Simulation summary

We ran GGA-PBEsol on monoclinic Ir3ZrSi3Ge (Pm, #6) and found that its avg. 1NN shell distance (Ir site) is 2.613 Å.
When orthorhombic FeSb2 (Pnnm, #58) (-0.75% biaxial strain in the (010) plane) is calculated with GGA-PBEsol (remark: doubtful), the density of electronic states g(E) within roughly 0.2 eV on either side of the Fermi level is 0.438 states/eV per atom.
When a sheet of Zn2NBr (-2% biaxial strain in its plane) is calculated with PET-OMat-S (machine-learned potential) (remark: without LO-TO splitting), the highest Γ-point phonon frequency is 582 cm⁻¹.
We ran GGA-PBE on tetragonal SnNi2Hf2 (P4/mbm, #127) (+0.5% uniaxial strain along [001]) and found that its mean lateral strain ε_lat is -0.170 %.
When Li2MnNb2O7 (I4/mmm) is calculated with PBE+U, the largest single-site spin moment (m_max) is 4.690 μ_B.
We ran vdW-DF-cx on orthorhombic ordered ZnS0.5Se0.5 (Pmn21, #31) (+0.8% biaxial strain in the (010) plane) and found that its volume per atom is 21.8 Å^3/atom.
We ran PET-MAD-S 1.6 (machine-learned potential) on orthorhombic ordered Hf0.25Zr0.25Ti0.5Si (Pmmm, #47) (remark: without LO-TO splitting) and found that its highest Γ-point phonon frequency is 360 cm⁻¹.
We ran r²SCAN on tetragonal SnZrPb2O6 (P4mm, #99) and found that its effective mass of electrons is 0.35 m_e.
When Sc2MnS4 (Fd-3m) (+1.6% uniaxial strain along [001]) is calculated with PW91, the largest single-site spin moment (m_max) is 4.194 μ_B. Experimentally, unstrained Sc2MnS4 (cubic spinel, Fd-3m) has an ordered moment of 5.27 μB (single crystal, for Mn, 1.38 K, single-crystal neutron diffraction refinement).
When monoclinic HgAgAsS3 (Cc, #9) is calculated with r²SCAN, the volume per atom is 22.7 Å^3/atom. Measurements on HgAgAsS3 (Cc) find a volume of 21.86 Å³/atom (diffraction).
When orthorhombic ZnSO4 (Pnma, #62) (-3% biaxial strain in the (100) plane) is calculated with GGA-PBE, the maximum first-shell Zn–neighbour separation r_max is 2.266 Å and the out-of-plane strain normal to (100) is 2.055 %.
We ran r²SCAN on cubic RuScGe2 (Fm-3m, #225) and found that its volume per atom is 15.8 Å^3/atom.
We ran GGA-PBEsol on orthorhombic WMoO5 (Amm2, #38) and found that its density of electronic states g(E) within roughly 0.2 eV on either side of the Fermi level is 0.327 states/eV per atom.
We ran MACE-MPA-0 (machine-learned potential) on orthorhombic Co5RuTaNb (Pmm2, #25) and found that its volume per atom is 12.7 Å^3/atom.
We ran SevenNet-0 (machine-learned potential) on tetragonal ordered Ba0.5Ca0.5RuO3 (I-42m, #121) and found that its ΔEf is -1.75 eV per atom.
When trigonal Ga2ScYO6 (P-3m1, #164) (+1.5% biaxial strain in the (10-10) plane) is calculated with GGA-PBEsol, the volume per atom is 11.8 Å^3/atom.
We ran PW91 on InSc2N3 (I4/mmm) and found that its stiffness matrix element C33 is 318.3 GPa, its stiffness matrix element C44 is 136.7 GPa, its Poisson's ratio νH in the Hill approximation is 0.226, its speed of sound (longitudinal, polycrystalline) is 7.877 km/s, its aggregate shear-wave velocity VS is 4.687 km/s and its elastic Debye temperature θD is 672.0 K.
When rhombohedral ordered CdAl0.5In1.5O4 (R-3m, #166) (+2.4% biaxial strain in the (0001) plane) is calculated with GGA-PBE, the mean in-plane normal stress in the tension-positive convention is 5.671 GPa.
We ran r²SCAN on cubic ordered LiTa0.5Nb0.5O3 (Fm-3m, #225) (remark: doubtful) and found that its reciprocal of the direction-averaged inverse hole effective mass is 1.608 m_e.
We ran MACE-MPA-0 (machine-learned potential) on WMo3N4 (P-6m2) and found that its volume per atom is 9.9 Å^3/atom.
When tetragonal WS3 (P-421m, #113) is calculated with DFT-LDA, the volume per atom is 28.0 Å^3/atom.
When trigonal ordered MoS0.5SeTe0.5 (P3m1, #156) (+0.8% biaxial strain in the (0001) plane) is calculated with DFT-LDA, the total energy per atom referenced to zero strain is 1.588 meV/atom and the mean in-plane normal stress in the tension-positive convention is 1.788 GPa.
We ran GGA-PBE on a sheet of GeBi2Te4 (+1.5% biaxial strain in its plane) (remark: doubtful) and found that its electron affinity (EA) is 5.16 eV.
When a sheet of CrOCl is calculated with GGA-PBEsol, the largest single-site spin moment (m_max) is 2.832 μ_B.